* NaGdTiO4 in Pbcm: DFT-HSE06 calculated minimum direct band gap 4.23 eV
* MgHg<sub>2</sub>CdSe<sub>4</sub> in I-42m, tetragonal: DFT-HSE06 calculated minimum direct band gap 1.13 eV, calculated band gap in the presence of spin-orbit coupling 1.01 eV, calculated smallest direct gap including spin–orbit coupling (SOC) 1.01 eV
* Ag5NpO5 in C2/m: DFT-HSE06 calculated minimum direct band gap 0.39 eV, calculated band gap in the presence of spin-orbit coupling 0.22 eV, calculated smallest direct gap including spin–orbit coupling (SOC) 0.35 eV
* Cs<sub>2</sub>C<sub>3</sub>HO<sub>3</sub>N<sub>3</sub>·2H<sub>2</sub>O in Imm2, orthorhombic: DFT-HSE06 calculated minimum direct band gap 6.25 eV, calculated band gap in the presence of spin-orbit coupling 5.97 eV
* MnSbSe<sub>2</sub>Cl in C2/m, monoclinic: DFT-HSE06 calculated minimum direct band gap 2.18 eV, calculated band gap in the presence of spin-orbit coupling 1.96 eV
* cesium hydroselenide in P2<sub>1</sub>/m, monoclinic: DFT-HSE06 calculated minimum direct band gap 3.55 eV, calculated band gap in the presence of spin-orbit coupling 3.39 eV
* Cs2HgI2F2 in I4/mmm: DFT-HSE06 calculated minimum direct band gap 3.27 eV, calculated band gap in the presence of spin-orbit coupling 2.80 eV, calculated smallest direct gap including spin–orbit coupling (SOC) 2.94 eV
* CdCo<sub>2</sub>F<sub>6</sub> in P-31m, trigonal: DFT-HSE06 calculated minimum direct band gap 3.99 eV
* C<sub>14</sub>H<sub>17</sub>N<sub>5</sub>O in P-1, triclinic: DFT-HSE06 calculated minimum direct band gap 3.16 eV, calculated band gap in the presence of spin-orbit coupling 3.13 eV
* trirubidium arsenate in Pnma, orthorhombic: DFT-HSE06 calculated minimum direct band gap 5.22 eV, calculated band gap in the presence of spin-orbit coupling 5.22 eV
* strontium dodecaaluminate in P6<sub>3</sub>mc, hexagonal: DFT-HSE06 calculated minimum direct band gap 6.54 eV, calculated band gap in the presence of spin-orbit coupling 6.54 eV [lab value: SrAl12O19 (magnetoplumbite, P63/mmc): band gap 7.6 eV (approximate)]
* C<sub>26</sub>H<sub>30</sub>O<sub>10</sub> in P-1, triclinic: DFT-HSE06 calculated minimum direct band gap 3.18 eV, calculated band gap in the presence of spin-orbit coupling 3.17 eV
* ZnScInTe<sub>3</sub> in Pnma, orthorhombic: r2SCAN+rVV10 calculated minimum direct band gap 0.88 eV, calculated band gap in the presence of spin-orbit coupling 0.80 eV
* Li<sub>2</sub>SrPbSb<sub>2</sub> in P-3m1, trigonal: DFT-HSE06 calculated minimum direct band gap 1.20 eV, calculated band gap in the presence of spin-orbit coupling 0.23 eV, calculated smallest direct gap including spin–orbit coupling (SOC) 0.34 eV
* LiInSnCl<sub>4</sub> in P2<sub>1</sub>/m, monoclinic: r2SCAN+rVV10 calculated minimum direct band gap 3.01 eV, calculated band gap in the presence of spin-orbit coupling 2.98 eV
* In<sub>3</sub>GaTe<sub>4</sub> in I-42m, tetragonal: DFT-HSE06 calculated minimum direct band gap 0.13 eV, calculated band gap in the presence of spin-orbit coupling 0.13 eV, calculated smallest direct gap including spin–orbit coupling (SOC) 0.13 eV
* Rb<sub>2</sub>Ag<sub>2</sub>CaBr<sub>6</sub> in C2/m, monoclinic: DFT-HSE06 calculated minimum direct band gap 3.88 eV, calculated band gap in the presence of spin-orbit coupling 3.74 eV
* Na<sub>3</sub>Er<sub>2</sub>TmO<sub>6</sub> in C2/m, monoclinic: DFT-r2SCAN (remark: 4f levels left out) calculated minimum direct band gap 5.01 eV
* In<sub>2</sub>PaBr<sub>6</sub> in P2<sub>1</sub>/c, monoclinic: DFT-HSE06 calculated minimum direct band gap 3.22 eV
* Li<sub>2</sub>Mn(CO<sub>3</sub>)(PO<sub>4</sub>) in P2<sub>1</sub>/m, monoclinic: DFT-HSE06 calculated minimum direct band gap 2.94 eV
* palladium(II) selenite in Pnma, orthorhombic: DFT-HSE06 calculated minimum direct band gap 3.15 eV, calculated band gap in the presence of spin-orbit coupling 2.80 eV [lab value: PdSeO3 (P21/m): optical gap 2.71 eV (nanostructure, 2 layers, UV-vis absorption)]
* K3DyV2O8 in P-3m1: GW (G₀W₀@r2SCAN) (remark: 4f levels left out) calculated minimum direct band gap 6.15 eV, Z factor at the valence band edge 0.75, QP renormalization factor Z<sub>CBM</sub> 0.77
* Gd<sub>3</sub>In<sub>5</sub>O<sub>12</sub> in Ia-3d, cubic: DFT-r2SCAN calculated minimum direct band gap 2.40 eV
* C9H6N2O2S in P-1: r2SCAN+rVV10 calculated minimum direct band gap 2.29 eV
* trimagnesium diantimonide in C2/m, monoclinic: r2SCAN+rVV10 calculated minimum direct band gap 1.30 eV, calculated band gap in the presence of spin-orbit coupling 0.67 eV [lab value: Mg3Sb2 (α, P-3m1): band gap 0.82 eV (298 K)]
* KC<sub>4</sub>O<sub>3</sub>SF<sub>9</sub> in P-1, triclinic: DFT-HSE06 calculated minimum direct band gap 7.59 eV, calculated band gap in the presence of spin-orbit coupling 7.59 eV
* Rb<sub>5</sub>TlCl<sub>6</sub> in C2/m, monoclinic: DFT-HSE06 calculated minimum direct band gap 5.56 eV, calculated band gap in the presence of spin-orbit coupling 5.18 eV, calculated smallest direct gap including spin–orbit coupling (SOC) 5.18 eV
* C<sub>8</sub>H<sub>4</sub>Cl<sub>12</sub>CuN<sub>6</sub> in P-1, triclinic: DFT-HSE06 calculated minimum direct band gap 3.95 eV
* Ag<sub>8</sub>GeTe<sub>6</sub> in P1, triclinic: r2SCAN+rVV10 calculated minimum direct band gap 0.43 eV, calculated band gap in the presence of spin-orbit coupling 0.37 eV [lab value: Ag8GeTe6 (F-43m): optical gap 0.43 eV (293 K, absorption edge)]
* Cs2Y2US6 in C2/m: DFT-HSE06 calculated minimum direct band gap 2.84 eV
* BaVSe<sub>3</sub> in P2<sub>1</sub>/m, monoclinic: r2SCAN+rVV10 calculated minimum direct band gap 0.78 eV
* MgMnV<sub>2</sub>O<sub>6</sub> in C2/c, monoclinic: DFT-HSE06 calculated minimum direct band gap 2.31 eV